Computed values

When MgCd₂ZnSe₄ in Pm is calculated with DD-RSH-CAM, the calculated minimum vertical band gap is 2.621 eV. When CdPbSe2 in C2/m is calculated with rev-vdW-DF2, the electron effective mass is 0.24 m_0. When InAuSn in I4/mmm is calculated with MACE-MPA-0 (machine-learned potential), the lowest Γ-point phonon frequency excluding acoustic modes (imaginary reported as negative) is 21.38 cm-1. When Fe₄Al₃ in I4/mmm (ε = +4.5% along [001], all other strain components zero) is calculated with GGA-PBEsol, the calculated band gap is 0.00 eV. We ran TM on MgSc₂HfO₆ in R3̄ and found that its average volume per atom is 12.0 Å³ per atom. We ran GGA-PBEsol on BaSrMo₂O₈ in Pm (remark: without LO-TO splitting) and found that its highest optical phonon frequency at Γ is 911 cm-1. In experiments on BaSrMo2O8 (alloy, I41/a), the highest zone-centre phonon is 892 cm⁻¹ (FT-Raman). We ran PET-MAD-S 1.6 (machine-learned potential) on Sr3Ca5N4F4 in Cm and found that its Hill shear modulus is 41.97 GPa, its E_VRH is 103.2 GPa, its Γ-point frequency of the computational cell's topmost phonon branch is 500.8 cm-1, its ΔE_mix vs. Fd3̄m Sr₂NF and Fd3̄m Ca₂NF is 23.87 meV per atom, its Poisson's ratio (Hill) is 0.230 and its polycrystalline longitudinal sound velocity is 5.710 km s⁻¹. We ran PET-OMat-S (machine-learned potential) on ZrV₅Ga₂N₂ in Amm2 and found that its bulk elastic modulus is 160 GPa.